Computed values

Q: What does DFT (PBE) give for hexagonal Al4SbPS3 (space group #187) (on the lattice of Al4AsPS3)?
A: The mean nearest-neighbour (NN) spacing is 2.412 Å and the mean Sb-site bond distance (CN = 6) is 2.725 Å.

Q: What does r2SCAN meta-GGA give for monoclinic PdIr3GeSi3 (space group #6)?
A: The electronic density of states near the Fermi level (within about 0.2 eV) is 0.214 states/eV per atom.

Task: estimate the DFT (PBEsol) result for tetragonal SiGe3 (space group #115).
Answer: theoretical density 4.605 g cm⁻³, mean nearest-neighbour (NN) spacing 2.424 Å, a-axis length 3.974 Å, unit-cell edge length c 5.616 Å and mean Si-site bond distance (CN = 4) 2.415 Å

Q: What does DFT (PBEsol) give for monoclinic Ni3Sn2Sb2 (space group #8) (-2.4% biaxial strain in the (001) plane)?
A: The V/N is 17.4 Å3/atom.

Task: estimate the PET-OMAD-S (machine-learned potential) result for trigonal CdZn2S3 (space group #156).
Answer: C44 22.78 GPa, Poisson's ratio (Voigt–Reuss–Hill average) 0.329, isotropic aggregate V_P 4.822 km s⁻¹, transverse wave speed c_T in a polycrystalline solid 2.435 km s⁻¹ and θ_D from elastic constants 294.7 K

Task: estimate the r2SCAN+rVV10 result for hexagonal B2NP (space group #187) (at 4.5 GPa).
Answer: effective mass of electrons 0.11 m0

Task: estimate the GFN1-xTB (tight binding) result for hexagonal PtSe (space group #194).
Answer: electronic density of states near the Fermi level (within about 0.2 eV) 0.795 states/eV per atom, average v_F 4.670 10⁵ m/s and ΔE (vs. P42/m phase) 49.53 meV per atom

Q: What does PW91 give for orthorhombic PtNiSi2 (space group #26)?
A: The electronic density of states near the Fermi level (within about 0.2 eV) is 0.246 states/eV per atom.

Task: estimate the DFT-LDA result for trigonal NbMo2 (space group #164) (remark: doubtful).
Answer: average v_F 7.416 10⁵ m/s

Q: What does DFT (PBE) give for rhombohedral LiBiO3 (space group #167)?
A: The theoretical density is 7.052 g cm⁻³, the mean nearest-neighbour (NN) spacing is 1.969 Å, the a-axis length is 5.456 Å, the unit-cell edge length c is 14.46 Å and the mean Bi-site bond distance (CN = 6) is 2.139 Å.

Task: estimate the DFT (PBE) result for CsCl-type MgPd (space group #221).
Answer: electronic density of states near the Fermi level (within about 0.2 eV) 0.429 states/eV per atom

Q: What does DFT (PBE) give for orthorhombic InAuO (space group #67) (at 1.5 GPa)?
A: The maximum distance from In to its first-shell neighbors is 2.366 Å and the change in cell volume is -3.876 %.

Task: estimate the vdW-DF2 result for tetragonal Sn2GePb (space group #115).
Answer: electronic density of states near the Fermi level (within about 0.2 eV) 0.283 states/eV per atom, polycrystalline shear modulus in the Voigt-Reuss-Hill approximation 11.47 GPa, Hill-averaged Young's modulus 30.05 GPa, C11 43.00 GPa, C12 13.91 GPa and C13 21.39 GPa

Task: estimate the TPSS result for monoclinic Ir2Ni2SiGe3 (space group #6) (at 4 GPa).
Answer: calculated energy gap 0.00 eV

As measured, unstrained ZrTiO4 (orthorhombic, Pbcn) has a density of 5.15 g/cm³ (theoretical density from unit cell).
Task: estimate the DFT (PBE) result for tetragonal ZrTiO4 (space group #141) (+1.5% biaxial strain in the (100) plane).
Answer: unit-cell edge length c 6.525 Å, theoretical density 4.397 g cm⁻³, mean nearest-neighbour (NN) spacing 1.868 Å, shortest bond length from Ti to its first coordination sphere 1.813 Å, maximum distance from Ti to its first-shell neighbors 1.830 Å and lattice strain Δd/d_0 of the (100) planes -1.226 %

As measured, SbF3 (Ama2) has a volume of 16.76 Å³/atom (diffraction).
Task: estimate the SevenNet-l3i5 (machine-learned potential) result for SbF3 (space group Fm-3m).
Answer: V/N 11.5 Å3/atom

Task: estimate the DFT (PBEsol) result for CuZnO2 (space group P-4m2).
Answer: isotropic aggregate V_P 5.612 km s⁻¹, transverse wave speed c_T in a polycrystalline solid 2.222 km s⁻¹ and θ_D from elastic constants 332.5 K

Q: What does r2SCAN meta-GGA give for rhombohedral In2HN (space group #160) (on the lattice of Li2HN)?
A: The electronic density of states near the Fermi level (within about 0.2 eV) is 0.145 states/eV per atom and the average v_F is 3.604 10⁵ m/s.

Task: estimate the AM05 result for tetragonal TaPtSi2 (space group #123).
Answer: V/N 14.3 Å3/atom

Q: What does DFT (PBEsol) give for Sc2ZnSi (space group P4/mmm) (at 1.5 GPa)?
A: The V/N is 17.3 Å3/atom.

Q: What does PBE0@PBE give for HfSiO4 (space group Cmmm)?
A: The calculated E_g^dir is 4.506 eV.

Task: estimate the DFT (PBEsol) result for orthorhombic La2PtSi6 (space group #38) (-2.4% biaxial strain in the (001) plane).
Answer: maximum distance from La to its first-shell neighbors 3.385 Å and lattice strain Δd/d_0 of the (001) planes 1.543 %

Task: estimate the DFT (PBE) result for monoclinic Ba3Cd2As4 (space group #12) (-1% biaxial strain in the (100) plane).
Answer: maximum distance from Ba to its first-shell neighbors 4.039 Å and lattice strain Δd/d_0 of the (100) planes 0.551 %

Task: estimate the PBEsol+D3(BJ) result for BiTeF (space group P63mc).
Answer: V/N 25.2 Å3/atom